{"compound": "C10H10O4Se2", "space_group": "P-1", "method": "HSE06+D3", "electron effective mass m* [mₑ]": 1.58}
{"compound": "C4 Mo1 Nb1 Si2", "space_group": "P3m1", "system": "P3m1 chemical order, 40% hetero-pairs", "method": "HSE06", "calculated electronic band gap [eV]": 0.00}
{"compound": "Al1 Cu1 Zr2", "space_group": "P4/mmm", "method": "PBEsol", "compression modulus [GPa]": 118}
{"compound": "ordered Mg0.25Hg0.25Zn0.5Te0.5Se0.5", "space_group": "P1", "method": "HSE06", "calculated electronic band gap [eV]": 1.69}
{"compound": "Al1 Mg1 Nb1 Ru1", "space_group": "F-43m", "method": "vdW-DF", "electron effective mass m* [mₑ]": 0.31}
{"compound": "Hf1 Mn1 Sb2", "space_group": "P-3m1", "method": "HSE12", "polycrystalline transverse sound velocity [km s⁻¹]": 2.175, "Debye temperature ΘD from the average sound velocity [K]": 248.1}
{"compound": "Cu1 Fe1 S2", "space_group": "I-4", "method": "PBEsol", "cell length a [Å]": 5.154, "c-axis lattice parameter [Å]": 10.19, "mass density [g/cm3]": 4.505, "mean nearest-neighbor separation [Å]": 2.207, "shortest S–neighbor distance in the first coordination shell [Å]": 2.190, "longest center-to-vertex distance in the S coordination polyhedron [Å]": 2.256, "measured": "Cu1 Fe1 S2 (chalcopyrite, I-42d): density 4.088 g/cm³"}
{"compound": "Cr2 Ga2 La1", "space_group": "I4/mmm", "method": "PBEsol+DMFT", "max. long-lived d moment (PM state) [Bohr magnetons]": 3.779, "largest instantaneous d-shell moment m_inst [Bohr magnetons]": 3.979}
{"compound": "Rb2GeBr3Cl2I", "space_group": "Cm", "system": "Cm order with 50% unlike pairs", "method": "PBEsol", "median of the energy distribution of optical transitions [eV]": 6.738, "total energy minus that of the Cm configuration in which 60% of pairs are unlike [meV per atom]": 0.446}
{"compound": "Cu2 Ge1 Sb2 Sr1", "space_group": "P-3m1", "system": "lattice fixed to that of SrCu2SnSb2", "method": "r2SCAN", "calculated electronic band gap [eV]": 0.00}
{"compound": "ordered TiSe1.75Te0.25", "space_group": "P3m1", "method": "r²SCAN+D3(BJ)", "enthalpy of formation [eV/atom]": -1.24}
{"compound": "Ag2HgSiSe2Te2", "space_group": "Pm", "method": "r2SCAN", "cell length a [Å]": 7.434, "cell parameter along the b axis [Å]": 8.641, "c-axis lattice parameter [Å]": 7.544, "mass density [g/cm3]": 6.240, "mean nearest-neighbor separation [Å]": 2.498, "conventional-cell β [deg]": 109.6}
{"compound": "C8 Si5 W3", "space_group": "P3m1", "method": "r2SCAN", "electronic DOS in a window of about ±0.4 eV centered on the Fermi energy [states/eV per atom]": 0.300}
{"compound": "Co3 Fe3 Ni5 Pd1", "space_group": "Pmm2", "system": "at 12 GPa", "method": "SOGGA", "electronic DOS in a window of about ±0.4 eV centered on the Fermi energy [states/eV per atom]": 0.836, "DOS spin polarization near EF [%]": -45.03, "maximum local spin moment [Bohr magnetons]": 2.771}
{"compound": "Ba2 Ni1 Pd1 Sb2", "space_group": "P-6m2", "system": "-1.2% (0001) biaxial strain", "method": "HISS", "calculated electronic band gap [eV]": 0.00}
{"compound": "Ag14 Co1 Ru1", "space_group": "Cmmm", "method": "HSE12s", "calculated electronic band gap [eV]": 0.00}
{"compound": "Ca2 Mg1 S3", "space_group": "P-3m1", "method": "MACE-MPA-0 (machine-learned potential)", "V/N [Å³ per atom]": 21.4}
{"compound": "Ag3 K2 Li1 O8 V2", "space_group": "P-4", "system": "-2% (001) biaxial strain", "method": "r2SCAN", "energy difference ΔE with respect to the unstrained lattice [meV per atom]": 1.715, "average in-plane normal stress (+ tensile, − compressive) [GPa]": -0.930}
{"compound": "Ga2 Se1 Te2", "space_group": "R3m", "method": "rev-vdW-DF2", "V/N [Å³ per atom]": 25.6}
{"compound": "alpha-MnSO4", "method": "PET-OMat-S (machine-learned potential)", "lowest zone-center optical phonon frequency (negative if imaginary) [1/cm]": 96.09}
{"compound": "Co1 Fe1 Ni1 Pt1", "space_group": "Pmmm", "system": "+1.5% strain applied along the [010] axis", "method": "vdW-DF", "electronic DOS in a window of about ±0.2 eV centered on the Fermi energy [states/eV per atom]": 0.704, "⟨vF⟩ [10⁵ m/s]": 3.758, "DOS spin polarization near EF [%]": -43.48, "maximum local spin moment [Bohr magnetons]": 2.824}
{"compound": "beta-W", "system": "+1% strain applied along the [111] axis", "method": "PBEsol", "remark": "doubtful: the average over energy may be far from the value at the Fermi level itself, and can even change the other way", "electronic DOS in a window of about ±0.2 eV centered on the Fermi energy [states/eV per atom]": 0.363}
{"compound": "ordered Zr0.5Hf0.5PdSi2", "space_group": "Pm", "method": "PET-OMAD-S (machine-learned potential)", "remark": "without LO-TO splitting", "highest optical phonon frequency at Γ [1/cm]": 427}
{"compound": "Cd1 Ni2 Y1", "space_group": "P63/mmc", "method": "r2SCAN", "V/N [Å³ per atom]": 17.4}
{"compound": "Pd2 Pt1 V3", "space_group": "P4/mmm", "system": "+2.4% strain applied along the [110] axis", "method": "PET-OMat-S (machine-learned potential)", "V/N [Å³ per atom]": 14.3}
{"compound": "FeCo15Ni4", "space_group": "P4/mmm", "system": "at 2.5 GPa", "method": "PBEsol", "net magnetic moment μ [Bohr magnetons per atom]": 1.45}
{"compound": "Cr1 Ga1", "space_group": "Fd-3m", "system": "lattice fixed to that of CrAl", "method": "HSE06", "calculated electronic band gap [eV]": 0.00}
{"compound": "C1 Sn1", "space_group": "Fm-3m", "method": "WC", "calculated electronic band gap [eV]": 0.00}
{"compound": "Bi2 S3", "space_group": "Pccn", "method": "SevenNet-0 (machine-learned potential)", "V/N [Å³ per atom]": 28.5, "measured": "Bi2 S3 (Pnma): volume 25.35 Å³/atom (diffraction)"}
{"compound": "MgZn3Cd2S2Se4", "space_group": "Cm", "method": "r2SCAN", "V/N [Å³ per atom]": 24.1}
{"compound": "Hg6TeS3Se2", "system": "sheet, +2.4% biaxial strain in its plane", "method": "r2SCAN", "harmonic mean of the directional hole effective masses [mₑ]": 0.278, "energy difference ΔE with respect to the unstrained lattice [meV per atom]": 4.006, "mean normal membrane stress (tension positive) [N/m]": 0.890}
{"compound": "ordered In0.25Al0.75Sb0.75As0.25", "space_group": "P3m1", "system": "-1% (11-20) biaxial strain", "method": "CAM-B3LYP", "calculated electronic band gap [eV]": 2.83}